{"formula": "MgRhSeCl3", "sg": "#11", "xc": "r²SCAN+rVV10, averaged at 300 K", "direction-averaged hole mass [m_e]": 2.94}
{"formula": "Sr2VN3", "sg": "#15", "xc": "r²SCAN, averaged at 300 K", "direction-averaged hole mass [m_e]": 1.52}
{"formula": "CuAlGeSiAs4", "sg": "#82", "xc": "r²SCAN, averaged at 300 K", "direction-averaged hole mass [m_e]": 0.34}
{"formula": "thallium lead triiodide", "sg": "#63", "xc": "r²SCAN+rVV10, averaged at 300 K", "direction-averaged hole mass [m_e]": 0.76}
{"formula": "silver bismuth sulphide", "sg": "#227", "xc": "r²SCAN+rVV10, averaged at 300 K", "direction-averaged hole mass [m_e]": 0.44}
{"formula": "Tl2BaMo2O8", "sg": "R-3m", "xc": "r²SCAN, averaged at 300 K", "direction-averaged hole mass [m_e]": 1.27}
{"formula": "LiCa2Ta3O10", "sg": "I-4m2", "xc": "r²SCAN, averaged at 300 K", "direction-averaged hole mass [m_e]": 3.56}
{"formula": "CdZnSi2O6", "sg": "#15", "xc": "r²SCAN, averaged at 300 K", "direction-averaged hole mass [m_e]": 3.07}
{"formula": "tetragonal germanium(IV) oxide", "xc": "r²SCAN, averaged at 300 K", "direction-averaged hole mass [m_e]": 1.39}
{"formula": "Li(H2Se)(SeH)", "sg": "#12", "xc": "r²SCAN+rVV10, averaged at 300 K", "direction-averaged hole mass [m_e]": 1.27}
{"formula": "LuCu3Se2I2", "sg": "#160", "xc": "a calculation of effective masses (r²SCAN on HSE06's structure, without spin-orbit coupling)", "direction-averaged hole mass [m_e]": 1.199, "electron effective mass for density of states calculations [m_e]": 0.44, "m*_e along the lightest axis [m_e]": 0.274, "maximum directional electron effective mass [m_e]": 1.539, "energy of the next band above the CBM at the same k-point, relative to the CBM [eV]": 1.09, "hole density-of-states effective mass [m_e]": 2.15}
{"formula": "AgAuCl2", "sg": "C2/m", "xc": "r²SCAN, averaged at 300 K", "direction-averaged hole mass [m_e]": 1.30}
{"formula": "lithium aluminium oxide", "sg": "#122", "xc": "a calculation of effective masses (r²SCAN on HSE06's structure, without spin-orbit coupling)", "direction-averaged hole mass [m_e]": 5.79, "electron effective mass for density of states calculations [m_e]": 0.48, "m*_e along the lightest axis [m_e]": 0.45, "maximum directional electron effective mass [m_e]": 0.50, "energy of the next band above the CBM at the same k-point, relative to the CBM [eV]": 1.51, "hole density-of-states effective mass [m_e]": 13.61}
{"formula": "CuScTe2", "sg": "#156", "xc": "a calculation of effective masses (r²SCAN on HSE06+D3's structure, without spin-orbit coupling)", "direction-averaged hole mass [m_e]": 0.32, "electron effective mass for density of states calculations [m_e]": 1.75, "m*_e along the lightest axis [m_e]": 0.57, "maximum directional electron effective mass [m_e]": 0.67, "energy of the next band above the CBM at the same k-point, relative to the CBM [eV]": 1.35, "hole density-of-states effective mass [m_e]": 0.70}
{"formula": "AsP", "sg": "#36", "xc": "r²SCAN, averaged at 300 K", "direction-averaged hole mass [m_e]": 0.32}
{"formula": "Rb4PdBr2", "sg": "#122", "xc": "r²SCAN+rVV10, averaged at 300 K", "direction-averaged hole mass [m_e]": 1.63}
{"formula": "inverse spinel magnesium gallium oxide", "sg": "#74", "xc": "a calculation of effective masses (r²SCAN on HSE06's structure, without spin-orbit coupling)", "direction-averaged hole mass [m_e]": 1.85, "electron effective mass for density of states calculations [m_e]": 0.29, "m*_e along the lightest axis [m_e]": 0.27, "maximum directional electron effective mass [m_e]": 0.31, "energy of the next band above the CBM at the same k-point, relative to the CBM [eV]": 2.66, "hole density-of-states effective mass [m_e]": 4.79}
{"formula": "tungstenite (tungsten(IV) sulfide)", "sg": "#194", "xc": "r²SCAN, averaged at 300 K", "direction-averaged hole mass [m_e]": 0.67, "observed": "WS2 (single layer, P63/mmc): hole mass = 0.4 m_e (monolayer, film, 110 K, ARPES)"}
{"formula": "CdI2", "sg": "Pmma", "xc": "r²SCAN, averaged at 300 K", "direction-averaged hole mass [m_e]": 1.19}
{"formula": "LiCd2InTe4", "sg": "#121", "xc": "r²SCAN+rVV10, averaged at 300 K", "direction-averaged hole mass [m_e]": 0.66}
{"formula": "NaGe2H2(OH)", "sg": "#166", "xc": "r²SCAN+rVV10, averaged at 300 K", "direction-averaged hole mass [m_e]": 0.43}
{"formula": "ZnGe2Se3", "sg": "R3m", "xc": "r²SCAN+rVV10, without spin-orbit coupling, averaged at 300 K", "direction-averaged hole mass [m_e]": 0.49}
{"formula": "CuZrTaS5", "sg": "#36", "xc": "r²SCAN+rVV10, averaged at 300 K", "direction-averaged hole mass [m_e]": 0.46}
{"formula": "Lu3Ag2AuO6", "sg": "#12", "xc": "r²SCAN, averaged at 300 K", "direction-averaged hole mass [m_e]": 0.99}